First-principles data

PBEsol predicts that Rh$_{2}$CaO$_{4}$ (Fd$\bar{3}$m) (uniaxial strain ∥ [111]: +4.5%, transverse dimensions constant) has a theoretical bandgap of 1.0 eV.
SevenNet-l3i5 (machine-learned potential) predicts that ordered MnZr$_{0.5}$Ti$_{0.5}$O$_{3}$ (R3) (remark: not the ground state) has a C44 of 40.09 GPa, a polycrystalline Poisson's ratio ν (Hill average) of 0.349, a polycrystalline P-wave velocity of 6.686 km/s, a v$_{t}$ (polycrystal) of 3.223 km/s and an elastic-constant Debye temperature T$_{D}$ of 471.3 K.
PET-OMat-S (machine-learned potential) gives ordered GaAs$_{0.8}$Sb$_{0.2}$ (R3m) (+1.2% strain applied along the [0001] axis) a volume per atom of 25 Å³/atom.
PET-OMat-S (machine-learned potential) predicts that Sn$_{8}$AuAg (C222) has a formation energy from the elements of 0.0 eV/atom.
r2SCAN gives Ti$_{2}$SnPb$_{3}$O$_{9}$ (P4/mmm) an effective mass of electrons of 0.75 m0.
LDA predicts that ordered HgSe$_{0.5}$Te$_{0.5}$ (P3m1) (remark: doubtful) has a C44 of 11.61 GPa, a polycrystalline Poisson's ratio ν (Hill average) of 0.380, a polycrystalline P-wave velocity of 2.884 km/s, a v$_{t}$ (polycrystal) of 1.268 km/s and an elastic-constant Debye temperature T$_{D}$ of 135.6 K.
optB88-vdW gives Ta$_{2}$ZrC$_{3}$ (P$\bar{3}$m1) (+0.8% strain applied along the [0001] axis) a volume per atom of 12 Å³/atom.
r2SCAN gives HfTi7Si8 (Cm) (-2.4% uniaxial strain along [010], other dimensions held) an avg. NN distance r$_{NN}$ of 2.457 Å, a minimum distance from Si to its nearest neighbors of 2.336 Å and a distance from Si to its farthest first-shell neighbor of 2.807 Å.
r2SCAN+D3(BJ)-ATM predicts that CuO (P4$_{2}$/mnm) has an electronic density of states near the Fermi level (within about 0.2 eV) of 0.979 states/eV per atom.
LDA predicts that ordered MgGe$_{0.5}$Si$_{0.5}$N$_{2}$ (Pc) (+1% strain applied along the [100] axis) has a reciprocal of the direction-averaged inverse hole effective mass of 1.562 m0, a total energy per atom referenced to zero strain of 0.860 meV atom⁻¹ and a uniaxial tensile stress (negative in compression) of 2.651 GPa.
SevenNet-0 (machine-learned potential) gives L12 Ni$_{3}$Fe (Pm$\bar{3}$m) a formation energy from the elements of 0.0 eV/atom.
PBEsol gives SnSrO$_{3}$ (Imma) an energy relative to the Pm$\bar{3}$m phase of -39.21 meV atom⁻¹.
MACE-MPA-0 (machine-learned potential) predicts that ZnTe (+1% equibiaxial strain in (001)) (remark: without LO-TO splitting) has a highest phonon wavenumber at q = 0 (without LO–TO splitting) of 164 cm-1. Measurements on unstrained ZnTe (zinc blende, F-43m) find a highest zone-centre phonon of 177 cm⁻¹ (single crystal, 300 K, off-resonance Raman).
PBE0 predicts that ScGaN2 (Imma) has a theoretical bandgap of 1.9 eV.
PBEsol gives Al$_{3}$Sc$_{4}$N$_{7}$ (R$\bar{3}$m) (R$\bar{3}$m configuration, 29% heteroatomic pairs) a formation energy from the elements of -1.7 eV/atom.
PBE+U predicts that ordered Ba$_{0.5}$Sr$_{1.5}$VO$_{4}$ (Cm) has a formation energy from the elements of -3.0 eV/atom.
PBE+D3(BJ) predicts that tsumoite (BiTe) (+1.6% biaxial (0001) strain at constant perpendicular cell length) has an avg. NN distance r$_{NN}$ of 3.123 Å, a minimum distance from Te to its nearest neighbors of 3.094 Å and a distance from Te to its farthest first-shell neighbor of 3.280 Å.
SCAN predicts that bcc Fe has a magnetic moment per atom of 2.5 μB per atom. As measured, Fe (Im-3m) has a saturation moment per atom of 2.2 μB (bulk).
PBEsol gives TlGeN2 (P63/mmc) a unit-cell parameter a of 3.583 Å, a c-axis length of 11.79 Å, a crystal density of 7.731 g/cm³, an avg. NN distance r$_{NN}$ of 1.908 Å, a minimum distance from Tl to its nearest neighbors of 2.392 Å and a distance from Tl to its farthest first-shell neighbor of 2.392 Å.
TPSS predicts that NbTa$_{2}$TiO$_{8}$ (Immm) (P = 2 GPa) has an electronic density of states near the Fermi level (within about 0.4 eV) of 0.513 states/eV per atom.
PBE gives TiMg$_{2}$GeO$_{6}$ (R3) (+0.5% equibiaxial strain in (0001)) a unit-cell parameter a of 5.088 Å, a c-axis length of 13.88 Å, a crystal density of 4.245 g/cm³, an avg. NN distance r$_{NN}$ of 1.923 Å, a minimum distance from Mg to its nearest neighbors of 2.060 Å and a distance from Mg to its farthest first-shell neighbor of 2.201 Å.
PBEsol predicts that ordered Mg$_{0.5}$Zn$_{0.5}$O (Ima2) has a volume per atom of 12 Å³/atom.
PBE predicts that ordered NiGe$_{0.25}$Si$_{0.75}$ (R3) has a volume per atom of 12 Å³/atom.
LDA gives SnPbBi$_{2}$O$_{6}$ (R$\bar{3}$) a volume per atom of 16 Å³/atom.